Q: What does r²SCAN give for Hf₃InN₅ in P1̄, No. 2?
A: The mass density is 10.15 g/cm³, the formation energy ΔE_cp relative to the most competing phases is 50 meV/atom and the cohesive energy (E_coh) is 6.48 eV atom⁻¹.

Task: estimate the r²SCAN+rVV10 result for ZnBa₂Sb₂ in Ibam, No. 72.
Answer: mean atomic volume 35.6 Å³/atom
Experiment gives ZnBa2Sb2 (Ibam) a volume of 35.37 Å³/atom (200 K, diffraction).

Q: What does r²SCAN with spin-orbit coupling in second variation give for Pd₄Fe₃W in I4/mmm, No. 139?
A: The r2SCAN m_orb at the site with the largest local moment is 0.043 μ_B.

Q: What does r²SCAN give for Cr6Si5 in Ibam?
A: The mass density is 5.57 g/cm³, the cohesive energy (E_coh) is 4.23 eV atom⁻¹ and the DOS at E_F is 0.428 per eV per atom.

Q: What does r²SCAN give for NiCo₃ in Fm3̄m, No. 225?
A: The ΔH_f is 0.04 eV atom⁻¹.

Task: estimate the r²SCAN+U result for TlFeO₄C in Pbcm, No. 57.
Answer: maximum local magnetic moment 3.83 μ_B, spontaneous magnetization 0.00 T and min(E_non-FM) − E_FM -110 meV per magnetic atom

Task: estimate the r²SCAN result for LiMn4Ir2Pt5 in P4/mmm.
Answer: net magnetization 0.00 μB/atom

Q: What does r²SCAN give for Na₃AgSn₂O₂H₂F₁₀ in P1, No. 1?
A: The ΔH_f is -2.38 eV atom⁻¹.

Q: What does r²SCAN give for MoCrBi₂O₆ in R3, No. 146?
A: The calculated energy band gap is 1.04 eV.

Q: What does HSE give for rock-salt RbF in Fm3̄m, No. 225?
A: The calculated energy band gap is 7.74 eV.
In experiments on it, the band gap is 10.3 eV.

Q: What does r²SCAN+U give for CuCaGe₂O₆ in C2/c, No. 15?
A: The ΔH_f is -2.03 eV atom⁻¹.

Q: What does r²SCAN+rVV10 give for Zn2GaSbN4 in Pna21?
A: The mass density is 6.36 g/cm³, the formation energy ΔE_cp relative to the most competing phases is 3 meV/atom and the cohesive energy (E_coh) is 3.77 eV atom⁻¹.

Q: What does GGA-PBEsol give for B6O in R-3m?
A: The mass density is 2.64 g/cm³ and the formation energy ΔE_cp relative to the most competing phases is -41 meV/atom.
As measured, it has a density of 2.64 g/cm³ (B4C type, powder).

Q: What does r²SCAN give for T2-Al₂MgC₂ in P3̄m1, No. 164?
A: The mass density is 2.98 g/cm³, the formation energy ΔE_cp relative to the most competing phases is -35 meV/atom and the cohesive energy (E_coh) is 5.01 eV atom⁻¹.

Task: estimate the r²SCAN+rVV10 result for the (012) surface plane of BiCdNa in Pnma, No. 62.
Answer: specific surface energy 0.49 J m⁻²

Task: estimate the r²SCAN result for the (011) surface plane of Tc₂CrO₂F₇ in C2/c, No. 15.
Answer: specific surface energy 1.03 J m⁻²

Q: What does r²SCAN give for Cu2MoO3 in P3?
A: The ΔH_f is -1.33 eV atom⁻¹.

Task: estimate the r²SCAN+U result for SnSc₃Fe₃CoO₁₂ in P6₃mc, No. 186.
Answer: mean atomic volume 11.3 Å³/atom

Task: estimate the HSE result for SrBr2F8 in I-4.
Answer: calculated energy band gap 5.14 eV

Task: estimate the r²SCAN result for the (311) surface plane of Mo₂N in Fd3̄m, No. 227.
Answer: specific surface energy 2.59 J m⁻²

Task: estimate the r²SCAN result for BiWNb₆ in F4₁32, No. 210.
Answer: bulk modulus 177 GPa

Q: What does r²SCAN give for Ba3RuO6 in P21/c?
A: The maximum local magnetic moment is 1.05 μ_B, the spontaneous magnetization is 0.00 T and the min(E_non-FM) − E_FM is -1 meV per magnetic atom.

Q: What does r²SCAN give for MoTaC in P4/nmm, No. 129 (no spin)?
A: The mean atomic volume is 12.8 Å³/atom.

Q: What does HSE give for LiK₃Ge₄ in Pnma, No. 62?
A: The calculated minimum direct band gap is 1.69 eV and the calculated electronic band gap E_g with SOC included is 1.69 eV.

Task: estimate the r²SCANh result for TiPd₂O₆ in P4₂/mnm, No. 136.
Answer: calculated minimum direct band gap 1.37 eV, calculated electronic band gap E_g with SOC included 1.21 eV, mass density 6.32 g/cm³ and formation energy ΔE_cp relative to the most competing phases 38 meV/atom

Q: What does r²SCAN give for the (110) surface of Rh2FeIn in Fm-3m?
A: The work function Φ is 4.57 eV.

Task: estimate the r²SCAN+U result for Co₂Sr₃O₆ in R3̄c, No. 167.
Answer: mean atomic volume 12.7 Å³/atom

Task: estimate the r²SCAN result for the (311) surface plane of Cu₆PdCo in Fm3̄m, No. 225.
Answer: specific surface energy 1.85 J m⁻²

Task: estimate the r²SCAN result for Sc46Ta15Ag47 in Fm-3m.
Answer: mean atomic volume 19.7 Å³/atom

Task: estimate the r²SCAN result for Ba3Sr6La6Al6Re4O35 in Immm.
Answer: maximum local magnetic moment 1.10 μ_B, spontaneous magnetization 0.00 T and min(E_non-FM) − E_FM -393 meV per magnetic atom

Q: What does r²SCAN give for the (001) surface plane of Ta₂TiScB₈ in Pmmm, No. 47?
A: The work function Φ is 3.72 eV.

Task: estimate the r²SCAN result for Sn₂NiCo₃ in P2₁/m, No. 11.
Answer: ΔH_f 0.18 eV atom⁻¹